Calculated properties

With HSE06, we obtain for Y<sub>3</sub>IrO<sub>6</sub> (R-3) a calculated E<sub>g</sub> of 3.85 eV.
Calculations on Sr<sub>5</sub>Mn<sub>5</sub>O<sub>13</sub> (P4/m) with HSE06 yield a calculated E<sub>g</sub> of 2.19 eV.
Calculations on Ti4Os3Be (Im-3m) with r2SCAN yield a calculated E<sub>g</sub> of 0.00 eV.
With r2SCANh, we obtain for TiV<sub>2</sub>O<sub>7</sub> (Pa-3) a calculated E<sub>g</sub> of 3.23 eV.
Calculations on Na<sub>2</sub>SiTeO<sub>6</sub> (R3) with HSE06 yield a calculated E<sub>g</sub> of 5.26 eV.
Calculations on SiTe (Cmcm) with HSE06 yield a calculated E<sub>g</sub> of 0.00 eV. Measurements on SiTe (amorphous) find an optical gap of 1.24 eV (mobility edge to mobility edge transition, pump-probe reflectivity).
With HSE06, we obtain for K<sub>2</sub>LiSb (Cmcm) a calculated E<sub>g</sub> of 1.43 eV.
Calculations on Rb6O2Te (P4/mmm) with HSE06 yield a calculated E<sub>g</sub> of 0.94 eV.
Calculations on Al2SnO5 (Pnnm) with GW (G0W0@r2SCAN) yield a calculated E<sub>g</sub> of 5.56 eV.
With DD-r2SCANH with spin-orbit coupling, we obtain for CuCdGaS3 (Cm) a calculated E<sub>g</sub> of 1.57 eV.
Calculations on pyrochlore Bi<sub>2</sub>Zr<sub>2</sub>O<sub>7</sub> with GW (G0W0@r2SCAN) yield a calculated E<sub>g</sub> of 4.23 eV. In the lab, Bi2Zr2O7 (defect fluorite, Fm-3m) shows a band gap of 2.27 eV (powder, UV-Vis-NIR diffuse reflectance).
Calculations on ferroelectric LiNbO<sub>3</sub> with HSE06 yield a calculated E<sub>g</sub> of 5.03 eV. Measurements on it find an optical gap of 3.85 eV (single crystal, congruent composition, absorption edge at 322 nm).
Calculations on CaB<sub>2</sub>C<sub>4</sub> (Amm2) with HSE06 yield a calculated E<sub>g</sub> of 0.33 eV.
Calculations on InGeSe (R-3m) with QSGW yield a calculated E<sub>g</sub> of 1.16 eV.
Calculations on Te (P3<sub>1</sub>21) with HSE06 yield a calculated E<sub>g</sub> of 0.85 eV. In experiments on Te (P3121), the band gap is 0.33 eV.
With evGW0, we obtain for arsenopyrite-type RuSbTe a calculated E<sub>g</sub> of 0.95 eV. Experiment gives it a band gap of 0.5 eV (thermal gap, from data above 500 K, resistivity vs temperature).
Calculations on RbNaPbO<sub>3</sub> (P2<sub>1</sub>/m) with DD-r2SCANH with spin-orbit coupling yield a calculated E<sub>g</sub> of 3.49 eV.
Calculations on As<sub>2</sub>Te<sub>5</sub> (Fdd2) with HSE06 yield a calculated E<sub>g</sub> of 1.42 eV.
With r2SCAN+U, we obtain for perovskite TbRhO<sub>3</sub> (remark: 4f levels left out) a calculated E<sub>g</sub> of 1.16 eV.
With HSE06, we obtain for K<sub>4</sub>BeAs<sub>2</sub> (R-3m) a calculated E<sub>g</sub> of 1.61 eV.
With GW (G0W0@r2SCAN), we obtain for Ru<sub>2</sub>Ge<sub>3</sub> (P-4c2) a calculated E<sub>g</sub> of 0.79 eV. As measured, Ru2Ge3 (P-4c2) has a band gap of 0.34 eV (tetragonal high-temperature phase, high-temperature phase, gap derived from resistivity, resistivity vs temperature).
Calculations on Rb<sub>2</sub>PbO<sub>2</sub> (P-1) with DD-r2SCANH with spin-orbit coupling yield a calculated E<sub>g</sub> of 3.77 eV.
With HSE06, we obtain for half-Heusler NbRhSn a calculated E<sub>g</sub> of 1.31 eV.
With HSE06, we obtain for CdBeS<sub>2</sub> (I-42d) a calculated E<sub>g</sub> of 3.56 eV.